SnSi3O8 [C2] / SevenNet-0 (machine-learned potential) / wavenumber of the lowest-lying optical phonon at the Brillouin zone centre (negative if imaginary): 67.11 cm⁻¹
boron nitride [P-6m2, No. 187], uniaxial [11-20] strain of +3%, laterally clamped / HSE06@PBE / calculated lowest direct band-gap energy E_dir: 5.694 eV; vs expt.: BN (hexagonal (layered), P63/mmc): smallest direct gap 6.42 eV (film, 300 K, photocurrent excitation spectroscopy)
CaBi2Pb [P4/mmm, No. 123] / BLYP / wavenumber of the lowest-lying optical phonon at the Brillouin zone centre (negative if imaginary): 37.84 cm⁻¹
BaSrHf2O6 [P4/mmm, No. 123], +3% isotropic strain within the (110) plane / GGA-PBEsol / mean in-plane normal stress in the tension-positive convention: 9.110 GPa
Mg6ZnO7 [R-3m, No. 166], -1.5% isotropic strain within the (10-10) plane / GGA-PBEsol / ε_zz (z normal to the (10-10) plane): 0.786 %
V2WMoS8 [Pmm2, No. 25], +1.5% isotropic strain within the (010) plane / LDA / strain-induced change in total energy: 5.812 meV per atom / mean in-plane normal stress in the tension-positive convention: 3.812 GPa
Sr2HfRuO6 [P4/mmm] / SevenNet-0 (machine-learned potential) / formation energy from the elements: -2.6 eV per atom
Ga2TeSe [P-6m2, No. 187], ε_[1-100] = +0.8%, uniaxial / HSE06@PBE / calculated lowest direct band-gap energy E_dir: 0.678 eV; vs expt.: GaTe0.5Se0.5 (alloy, monoclinic, C2/m): band gap 1.8 eV (nanostructure, photoluminescence)
BeMg3Hg3S7 [R3m, No. 160], +1% isotropic strain within the (0001) plane / LDA / volume per atom: 22 Å^3/atom
WSTe [Pm, No. 6], +2% biaxial strain in (001), no Poisson relaxation / LDA / calculated band-gap energy: 0.2 eV
Ge2Sb2S5 [P-3m1, No. 164] / GGA-PBE / calculated band-gap energy: 0.4 eV
CoAu2Cu [C2/m] / EAM (force field) / Voigt–Reuss–Hill shear modulus: 40.33 GPa / E_Hill: 111.3 GPa / Poisson's ratio from the Hill-averaged bulk and shear moduli: 0.380 / longitudinal acoustic velocity (polycrystalline average): 3.736 km/s / aggregate shear-wave velocity V_S: 1.645 km/s / Debye temperature from elastic wave velocities: 227.3 K
GaInO3 [R3, No. 146] / GGA-PBEsol / m_e*: 0.19 m₀
SnBr4 [P21/c], +0.75% shear strain between [010] and [001] / rev-vdW-DF2 (remark: doubtful) / directionally averaged hole effective mass (harmonic mean): 1.251 m₀
SbFeO3 [R3c, No. 161] / MACE-MPA-0 (machine-learned potential) (remark: without LO-TO splitting) / highest Γ-point phonon frequency: 664 cm⁻¹
WMoSe2Te2 [P3m1, No. 156], +0.75% isotropic strain within the (0001) plane / rVV10 / calculated lowest direct band-gap energy E_dir: 0.425 eV
InScZnO4 [R3m, No. 160] / SevenNet-l3i5 (machine-learned potential) / volume per atom: 13 Å^3/atom
AgNiSb2 [P-3m1, No. 164] / LDA / D(E) averaged from about 0.2 eV below to about 0.2 eV above E_F: 0.379 states/eV per atom / mean magnitude of the group velocity on the Fermi surface: 7.077 10⁵ m/s
1T-platinum disulfide, -1.2% isotropic strain within the (0001) plane / GW (G0W0 from LDA) / calculated lowest direct band-gap energy E_dir: 1.204 eV
Li2SbNbO6 [R-3, No. 148] / GGA-PBE / m_e*: 0.69 m₀
Fe4CoPdNi2 [Amm2, No. 38], +3% isotropic strain within the (001) plane / GGA-PBEsol / magnetization M: 1.8 μB/atom
HfSn2 [P6222, No. 180] / PET-OMat-S (machine-learned potential) / volume per atom: 23 Å^3/atom
SrRuO3 [I4/mcm] / LDA (VWN) / calculated band-gap energy: 0.0 eV; vs expt.: SrRuO3 (Pnma): band gap 0 eV (a metal, no gap)
Co7Pd3 [P3m1], +1% uniaxial strain along [1-100] / MEAM (force field) / volume per atom: 12 Å^3/atom